Li2CaO2 (P-3m1) (gap: G0W0, wavelength: 193, thickness: 500) was studied in G₀W₀@r²SCAN, where its one-shot GW gap Eg to which the spectrum is adjusted equals 7.72 eV. Al₅CuS₈ (No. 216) was studied in r²SCAN+rVV10, where its mass density equals 3.09 g cm⁻³, its decomposition energy ΔEd (compound minus competing phases) equals -18 meV per atom and its cohesive energy of the solid equals 4.58 eV atom⁻¹. As measured, Cu0.5Al2.5S4 (alloy, spinel, Fd-3m) has a density of 3.06 g/cm³ (X-ray density). Be₁₂HgS₁₃ (No. 146) was studied in r²SCAN, where its position of the strongest Raman peak above 50 cm⁻¹ equals 345 cm^-1, its scattering efficiency S of the strongest band at Raman shifts above 50 cm⁻¹ equals 99.2 10⁻⁹ per cm and steradian, its combined scattering efficiency of all Raman peaks above 50 cm⁻¹ (longitudinal optical phonons omitted) equals 522.7 10⁻⁹ per cm and steradian, its strongest-peak-to-total Raman area ratio A_peak/A_total equals 19 % and its ω_max(Γ) without LO-TO splitting equals 621 cm^-1. the Sn impurity in Al₂₇Ga₂₁N₄₈ strained by −1.5% was studied in HSE (32% exact exchange), where its energy above the strain-free binary end members equals 39 meV per cation. Within our DFT code (PBEsol), SiC: 4H-SiC with 3 O added, structure 15e4c9 is found to have an energy referenced to the starting point of 0.26 eV. Within r²SCAN+rVV10, the half-Heusler PtHfGe(110) surface is found to have a semilocal ionization energy of 4.57 eV and an electron affinity (semilocal DFT) of 3.28 eV. Within r²SCAN+rVV10, CaLu2O4 (Pnma) is found to have a formation enthalpy of -3.7 eV atom⁻¹. Within r²SCAN, CdK₂SiO₄ (No. 82) is found to have a mass density of 3.73 g cm⁻³, a decomposition energy ΔEd (compound minus competing phases) of 8 meV per atom and a cohesive energy of the solid of 4.56 eV atom⁻¹. Within VASP (PBE), 0.66 µm of Ga3InP4, doped to 1e15 cm⁻³ is found to have a V_(BR) of 31.4 V, a log10 tunneling leakage at breakdown of -12 A/cm² and an electric field at αp = 10⁴ cm⁻¹ of 0.428 MV/cm. Within our DFT code (r²SCAN), Ga₂O₃ with 10^18 magnesium dopant atoms per cubic centimetre, synthesized at 800 °C with the anion share set to 1 is found to have a Fermi energy at 300 K of 0.276 eV and an acceptor binding energy of 0.385 eV. Within r²SCAN, the β1-ZnPd(110) surface is found to have a surface energy of 1.5 J m-2. BiCaNaCl₆ (No. 149) was studied in r²SCAN+rVV10, where its V/N equals 27 Å³ per atom. BaPtCd (P4/nmm) was studied in r²SCAN, where its magnetic moment per atom equals 0.0 μ_B/atom. Within r²SCAN, UThSi (No. 11) is found to have a formation enthalpy of -0.4 eV atom⁻¹. Within r²SCAN, ThLaTlN₂ (No. 107) is found to have a magnetic moment per atom of 0.0 μ_B/atom. the Ga₅Yb(116) surface (No. 139) was studied in r²SCAN+rVV10, where its surface energy equals 0.9 J m-2. Au₁₂Cu₅Cs₂ (No. 166) was studied in PBE, where its V/N equals 20 Å³ per atom. Within PBE, the IrW(100) surface (No. 123) is found to have a surface energy of 3.2 J m-2. CuBSeS (No. 33) was studied in r²SCAN, where its V/N equals 15 Å³ per atom. Si: silicon with 1 N and 1 H added, and 3 Si removed, in charge state −2, structure e98441 was studied in our DFT code (PBEsol), where its energy referenced to the starting point equals -0.60 eV. InP: the InP(110) surface with 2 O and 2 H added, and 3 In removed, structure 362147 was studied in our DFT code (PBEsol), where its energy referenced to the starting point equals 0.52 eV. tetragonal potassium azide was studied in r²SCAN+rVV10, where its V/N equals 16 Å³ per atom. As measured, it has a volume of 16.62 Å³/atom (diffraction). RuLaSi (No. 129) was studied in r²SCAN, where its mass density equals 6.88 g cm⁻³, its decomposition energy ΔEd (compound minus competing phases) equals -32 meV per atom, its cohesive energy of the solid equals 5.81 eV atom⁻¹ and its electronic DOS g(EF) equals 0.72 per eV per atom. Within r²SCAN+rVV10, AgLiO₂ (No. 14) is found to have a mass density of 5.54 g cm⁻³, a decomposition energy ΔEd (compound minus competing phases) of 12 meV per atom and a cohesive energy of the solid of 3.53 eV atom⁻¹. fluorite-type scandium dihydride was studied in r²SCAN, where its magnetic moment per atom equals 0.0 μ_B/atom. Within our DFT code (LDA, charged gate), H|Si1Ge2Si1|NC at +3% strain with 10.5×10¹² electrons per cm² is found to have an energy-gap Stark shift of -31 meV. Within r²SCAN, GdAl3(BO3)4 (R32) (remark: the magnetic order is undecided) is found to have a maximum atomic magnetic moment μ_max of 6.88 μ_B, a net magnetization of 0.45 T and an energy by which FM order is favored over the best competing order of 0.0 meV per magnetic atom. Within learned potential, on a structure that it relaxed and DFT didn't, the (101) surface of HoPt (Pnma) is found to have a N adsorption energy from a machine-learned potential (structure relaxed with the same potential) of -1.10 eV. YRhP (P-62m) was studied in PBE, where its V/N equals 17 Å³ per atom. the CsCl-type HgMg(110) surface was studied in RPBE (remark: relaxed again to a volume 9% larger than its try's), where its chlorine adsorption energy calculated with the RPBE functional equals -1.39 eV. Within r²SCAN, the NiTi₅Sb₂(310) surface (No. 140) is found to have a surface energy of 1.4 J m-2. Within r²SCAN, Zn₂Rb₃CsO₄ (No. 8) is found to have a formation enthalpy of -1.4 eV atom⁻¹.